DFT results

According to LDA, boron antimonide (P63/mmc, #194) has a volume of 22.4 Å^3/atom.

According to optB88-vdW, spinel hafnium(IV) nitride has a volume of 13.1 Å^3/atom. In experiments on Hf3N4 (I-43d), the volume is 10.75 Å³/atom (diffraction).

According to MACE-MPA-0 (machine-learned potential), CdBaAsF (P4/nmm, #129) has a volume of 24.6 Å^3/atom.

According to r2SCAN, 27R-silicon carbide has a volume of 10.3 Å^3/atom. Measurements on SiC (R3m) find a volume of 10.34 Å³/atom (27-layer polytype, diffraction).